DFT results

At the LDA level, AlN2Y in No. 156 ((0001)-plane biaxial strain: +1.5%) shows an E_strained − E_unstrained of 3.018 meV per atom and an average in-plane normal stress (+ tensile, − compressive) of 2.279 GPa.
According to PBE, NaTl-type GaLi (remark: doubtful) has a D(E) averaged from about 0.2 eV below to about 0.2 eV above EF of 0.156 states/eV per atom.
According to PET-OMAD-S (machine-learned potential), B6Ti2Zr in No. 166 has a mean atomic volume of 9.0 Å³ per atom.
At the PET-OMat-S (machine-learned potential) level, ordered Sc0.5In0.5N in No. 123 ((001)-plane biaxial strain: -2%) (remark: doubtful) shows a κl,avg (300 K) of 14.32 W m-1 K-1, a phonon thermal conductivity κph in the plane normal to c at 300 K of 16.86 W m-1 K-1, a lattice thermal conductivity in the c direction at 300 K of 9.248 W m-1 K-1 and a Tr(κL)/3 at 300 K with zero isotopic mass variance of 14.34 W m-1 K-1.
At the PBEsol level, ordered Sc0.5Ga0.5N in No. 166 (at 8 gigapascals) shows a cell parameter a of 3.075 angstrom, a unit-cell edge length c of 14.60 angstrom, a density ρ of 5.948 g/cm^3, a mean nearest-neighbour distance of 2.139 angstrom, a min. Sc–1NN distance of 2.180 angstrom and a longest Sc–neighbour distance in the first coordination sphere of 2.180 angstrom.
According to PBEsol, CoRuSi2 in No. 123 (fixed RuCoAl2 cell) has a bulk modulus B of 176 GPa.
At the AM05 level, BaCd2Sb2 in P-3m1 shows a mean atomic volume of 31.9 Å³ per atom.
At the MACE-MPA-0 (machine-learned potential) level, CuRu3 in No. 187 shows a formation enthalpy of 0.15 eV atom⁻¹.
According to PET-OMAD-S (machine-learned potential), AgAuSn in No. 139 has an isotropic shear modulus μ (Hill approximation) of 21.06 GPa, an aggregate Young's modulus Y (VRH) of 58.70 GPa, an elastic constant C11 of 107.6 GPa, an elastic constant C12 of 90.86 GPa, an elastic constant C13 of 76.47 GPa and an elastic constant C33 of 126.2 GPa.
At the PET-MAD-S 1.6 (machine-learned potential) level, zinc-blende GaSb ([001] axis strained uniaxially by -3%) shows a mean atomic volume of 28.6 Å³ per atom.
At the WC level, ScNiSb in F-43m (on the lattice of LuNiSb) (remark: doubtful: the gap is so narrow that the bands may be inverted) shows a hole eff. mass (directional harmonic avg.) of 0.329 m₀.
As measured, RhY (Pm-3m) has a = 3.41 Å (CsCl type, 298 K). According to PBEsol, B2 RhY has a density ρ of 8.231 g/cm^3, a mean nearest-neighbour distance of 2.929 angstrom, a cell parameter a of 3.382 angstrom and an average nearest-neighbor distance at the 8-coordinate Rh site of 2.929 angstrom.
Measurements on TiH2 (Fm-3m) at ambient pressure find a volume of 7.42 Å³/atom (diffraction). According to PBEsol, δ-TiH2 in Fm-3m (at 4 GPa) has a mean atomic volume of 6.8 Å³ per atom.
At the r2SCAN+rVV10 level, C3Hf2Zr in No. 164 (remark: doubtful: it includes the strain energy of another functional's geometry) shows a formation enthalpy of -1.15 eV atom⁻¹.
According to r2SCAN, Al2IrRh in No. 123 (superlattice with 1/1 periodicity) has a mean atomic volume of 13.3 Å³ per atom.
According to PBEsol, bcc Rb ((001)-plane biaxial strain: +1.6%) has an in-plane ρ0 × λ (⊥ c) of 24.81 10⁻¹⁶ Ω m² and a c-axis resistivity scaling figure of merit (ρ0λ) of 24.79 10⁻¹⁶ Ω m².
When AlP (zincblende, F-43m) at ambient pressure is measured, the electron mobility is 80 cm²/(V s) (300 K, high purity). At the PBEsol on HSE06 bands with spin–orbit coupling level, cubic AlP (at 3 gigapascals) shows an electron mobility (directional average, 300 K) of 568.0 cm²/(V s) and an orientation-averaged mobility of holes at 300 K of 100.4 cm²/(V s).
According to PET-MAD-S 1.6 (machine-learned potential), TiPtAl2 in P3m1 (remark: without LO-TO splitting) has an ω_max(Γ) of 359 cm^-1.
At the PBE level, BrF3Na4 in No. 221 shows a mean atomic volume of 17.8 Å³ per atom.
In the lab, Mg2O4Si (Fd-3m) shows a = 8.071 Å (ringwoodite) and a density of 3.563 g/cm³ (ringwoodite, anhydrous). At the PBEsol level, ringwoodite (Mg2O4Si) shows a cell parameter a of 8.077 angstrom, a density ρ of 3.547 g/cm^3 and a mean nearest-neighbour distance of 1.785 angstrom.
At the r2SCAN level, C2HfSi in No. 160 (biaxially strained by +2.4% in the (0001) plane, cell otherwise fixed) shows a mean nearest-neighbour distance of 1.990 angstrom, a min. Hf–1NN distance of 2.124 angstrom and a longest Hf–neighbour distance in the first coordination sphere of 2.222 angstrom.
At the PBEsol level, SnPbSe2 in P4/mmm shows a theoretical VBM–CBM gap of 0.00 eV.
At the LDA level, Cu3Au-type Ag3Au shows a D(E) averaged from about 0.2 eV below to about 0.2 eV above EF of 0.258 states/eV per atom and a mean Fermi velocity ⟨vF⟩ of 10.78 10⁵ m/s.
At the LDA level, L21 AlAu2Sc shows a D(E) averaged from about 0.2 eV below to about 0.2 eV above EF of 0.439 states/eV per atom and a mean Fermi velocity ⟨vF⟩ of 7.024 10⁵ m/s.
According to PBE, antiperovskite InNSc3 has a D(E) averaged from about 0.2 eV below to about 0.2 eV above EF of 0.494 states/eV per atom.
Measurements on CaF2 (cubic, Fm-3m) at ambient pressure find a thermal conductivity of 9.71 W/(m K) (single crystal, 309 K). At the PBEsol level, fluorite CaF2 (at 10 gigapascals) shows a lowest zone-center optical phonon frequency (negative if imaginary) of 319.1 cm^-1, a κl,avg (300 K) of 21.84 W m-1 K-1 and a Tr(κL)/3 at 300 K with zero isotopic mass variance of 22.08 W m-1 K-1.
According to PBEsol, ordered Sn0.25Si0.75 in No. 115 has a mean atomic volume of 23.2 Å³ per atom.
According to vdW-DF-C09, As2Cd2Sr in No. 164 (remark: doubtful: it includes the strain energy of another functional's geometry) has a formation enthalpy of -0.67 eV atom⁻¹.
When unstrained SZn (2H, P63mc) is measured, the band gap is 3.91 eV (2 K, gap at Gamma). According to PBE, wurtzite SZn ((0001)-plane biaxial strain: +1.6%) has a theoretical VBM–CBM gap of 1.99 eV.
According to LDA, cubic In2S4Zn has an effective mass of electrons of 0.11 m₀.
According to PBE+D3(BJ), BeO in No. 225 has an E − EWZ of 446.2 meV per atom.
In experiments on ClNa (Fm-3m), the highest zone-centre phonon is 164 cm⁻¹ (film, far-infrared transmission). According to PBEsol, rock-salt ClNa in No. 225 (at 2 gigapascals) (remark: without LO-TO splitting) has an ω_max(Γ) of 200 cm^-1.